Computed values

Within DFT-r2SCAN, ReTi₄Sc₃N₈ [No. 8] is found to have a theoretical density of 6.41 g/cm³, a cohesive energy of 6.56 eV per atom and a DOS(EF) of 0.24 per eV per atom.

Mg2GeO4 [Pnma] was studied in r²SCAN+rVV10, where its cell volume per atom equals 11 Å^3/atom. As measured, Mg2GeO4 (Fd-3m) has a volume of 10.01 Å³/atom (diffraction).

Within DFT-HSE06, KNa2AuO2 [Ibam] is found to have a calculated electronic band gap of 2.8 eV.

PdNiY₃ [No. 12] was studied in DFT-r2SCAN, where its maximum atomic magnetic moment μ_max equals 0.09 μB, its magnetization equals 0.05 T, its Fermi-level spin polarization magnitude equals 13 % and its ferromagnetic stabilization energy relative to the lowest competing magnetic order equals 11 meV per magnetic atom.

Within r²SCANh, V₇FeAg₇SrF₄₈ [No. 12] is found to have a cell volume per atom of 13 Å^3/atom.

Within DFT-r2SCAN, RuSc₅S₄ [No. 87] is found to have an enthalpy of formation of -1.7 eV per atom.

Within r²SCAN+rVV10, Nb₃NiF₁₈ [No. 165] is found to have a maximum atomic magnetic moment μ_max of 0.88 μB, a magnetization of 0.04 T and a ferromagnetic stabilization energy relative to the lowest competing magnetic order of 76 meV per magnetic atom.

Al₃ScC₃ [No. 194] was studied in r²SCANh, where its calculated minimum vertical gap between the valence and conduction bands equals 2.30 eV, its theoretical density equals 3.33 g/cm³ and its E_hull (compound itself excluded from the hull) equals -85 meV atom⁻¹.

Within DFT-r2SCAN, TiSi2N4 [P63/mmc] is found to have an enthalpy of formation of -1.2 eV per atom.

Within r²SCAN+rVV10, bixbyite indium sesquioxide [No. 206] is found to have a shear modulus of 64 GPa and a modulus of elasticity of 172 GPa. When In2O3 (phase not stated) is measured, the Young's modulus is 160.03 GPa (film, 298 K, crystallised by plasma bombardment at -800 V bias, on glass, 30 nm indentation depth, nanoindentation).

Within DFT-r2SCAN, AlZr₆C₄ [No. 63] is found to have a theoretical density of 6.10 g/cm³, an E_hull (compound itself excluded from the hull) of 25 meV atom⁻¹ and a cohesive energy of 7.05 eV per atom.

BaLiP [No. 194] was studied in DFT-r2SCAN, where its cell volume per atom equals 26 Å^3/atom.

Li15Mg3N7 [P3m1] was studied in DFT-r2SCAN, where its cell volume per atom equals 9 Å^3/atom.

Within DFT-r2SCAN, Sm3Sb5O12 [I-43m] (remark: 4f levels left out) is found to have a calculated electronic band gap of 3.6 eV.

Within DFT-HSE06, CdCu₂GeTeSe₃ [No. 8] is found to have a calculated minimum vertical gap between the valence and conduction bands of 0.79 eV.

a (10-1)-oriented Mo₅Cu₄O₁₇ surface [No. 2] was studied in DFT-r2SCAN, where its specific surface energy equals 0.5 J m-2.

Within DFT-r2SCAN, MoHf₄Ge₃ [No. 140] is found to have a mean energy for a set of vacant lattice sites of 1.97 eV.

a (11-21)-oriented Sn₃Au₂PtNa₃ surface [No. 189] was studied in DFT-r2SCAN, where its specific surface energy equals 0.6 J m-2.

Within DFT-r2SCAN, PdFe₂ [No. 194] is found to have a maximum atomic magnetic moment μ_max of 2.92 μB, a magnetization of 1.75 T, a Fermi-level spin polarization magnitude of 60 % and a ferromagnetic stabilization energy relative to the lowest competing magnetic order of 97 meV per magnetic atom.

Ga₃₇Zn₁₇Nb₉Ti₉ [No. 71] was studied in DFT-r2SCAN, where its theoretical density equals 7.56 g/cm³, its E_hull (compound itself excluded from the hull) equals 49 meV atom⁻¹, its cohesive energy equals 3.52 eV per atom and its DOS(EF) equals 0.40 per eV per atom.

CsGaSe3 [R-3] was studied in r²SCAN+rVV10, where its theoretical density equals 4.40 g/cm³, its E_hull (compound itself excluded from the hull) equals 59 meV atom⁻¹ and its cohesive energy equals 3.27 eV per atom.

Within DFT-r2SCAN, Ga₂BAs₃ [No. 36] is found to have a K0 of 89 GPa.

Zr₅Y₂O₁₃ [No. 2] was studied in DFT-r2SCAN, where its theoretical density equals 5.78 g/cm³, its E_hull (compound itself excluded from the hull) equals 16 meV atom⁻¹ and its cohesive energy equals 7.47 eV per atom.

CsW6Ir8Sb2 [P4/mmm] was studied in a learned potential, on a structure that the potential relaxed and DFT didn't, where its volume after relaxation with a machine-learning interatomic potential instead of DFT equals 18.24 Å^3/atom, its MLFF formation energy E_form of the MLFF-optimised structure without DFT re-optimisation equals -0.295 eV per atom and its ΔE_MLIP vs. competing phases (MLIP-relaxed, not DFT-relaxed) equals 72 meV atom⁻¹.